Computed values

formula, space group, case, theory, remark, result, measured
InAlGa2Sb4, Pmm2, "Si substituting for Al, 1 in 4", WC, doubtful: it includes the strain energy of another functional's geometry, ΔE_sub 1.29 eV, -
PdCuSi3Ge, "R3m, No. 160", -, r2SCAN+rVV10, -, density of states within about 0.4 eV of the Fermi energy 0.282 states/eV per atom, -
ordered Sn0.5Ge0.5O2, "Pc, No. 7", "Al_Ge center, substituted fraction x = 1/4", DFT-PBEsol, -, cell spin magnetic moment 1 μB; max. atomic spin moment m_s 0.243 μB, -
PtNiGe2 (100), "Pmn2_1, No. 31", 3.6 Å thick film, DFT-PBEsol, -, density of states within about 0.4 eV of the Fermi energy 0.469 states/eV per atom, -
AlB2-type molybdenum diboride, -, -, DFT-r2SCAN, -, cell length a 3.020 angstrom; length of lattice vector c 3.327 angstrom; ρ 7.431 g/cm³; nearest-neighbor distance averaged over all atoms 1.966 angstrom; separation of the closest pair of atoms 1.744 angstrom, "a = 3.06 Å (AlB2 (C32) type, boron-deficient, near 70 at.% B, X-ray diffraction), density 7.78 g/cm³ (AlB2 type, X-ray density)"
Si2GeSn, P3m1, -, DFT-PBE, -, density of states within about 0.4 eV of the Fermi energy 0.094 states/eV per atom, -
cubic tripotassium antimonide, -, -, HSE06@PBE, -, theoretical minimum direct band gap 1.457 eV, "band gap 1.4 eV (cubic, p-type photocathode)"
CsCl-type TaW, -, "neutral Ta_W center, W-rich limit, 32-atom supercell", BLYP, doubtful: it includes the strain energy of another functional's geometry, ΔE_f 0.54 eV, -
ordered Si0.75Ge0.25, "P-4m2, No. 115", -, DFT-PBEsol, doubtful, enthalpy of mixing ΔH_mix with respect to pure Fd-3m germanium and Fd-3m silicon 8.378 meV per atom, -
Ti6Pt7Al16, Fm-3m, "Cd substituting for Al (12-fold site), 1 in 16", DFT-PBE, -, cell length a 12.31 angstrom; mean dopant–neighbour distance over the 12 closest atoms 2.852 angstrom; ΔV_atom/V_atom 1.782 %, -
rutile hafnium dioxide (001), -, 9.7 Å thick film, DFT-PBE, -, electron affinity χ 2.11 eV, HfO2 (phase not stated): electron affinity 2.7 eV
GaBi (gallium bismide), -, "(110) thin film, thickness: approx. 9 Å", DFT-PBEsol, -, cell length a 4.477 angstrom; lattice parameter b 6.332 angstrom; nearest-neighbor distance averaged over all atoms 2.733 angstrom; separation of the outermost nuclei along the surface normal 7.350 angstrom, -
VTaC2 (110), "P4/mmm, No. 123", 8.7 Å thick film, DFT-PBE, -, density of states within about 0.2 eV of the Fermi energy 0.579 states/eV per atom, -
NbMoGe4, "Pmc2_1, No. 26", "neutral Va_Nb center, vs. pure elements, 24 atoms/cell", DFT-PBE, doubtful: it includes the strain energy of another functional's geometry, ΔE_f 2.63 eV, -
beta-carborundum, -, -, DFT (LDA), -, volume per atom 10.2 A^3/atom, volume 10.35 Å³/atom (diffraction)
WSeTe, "Pnnm, No. 58", "2D sheet, 1L nanosheet", HSE06@PBE, -, IP 4.94 eV, -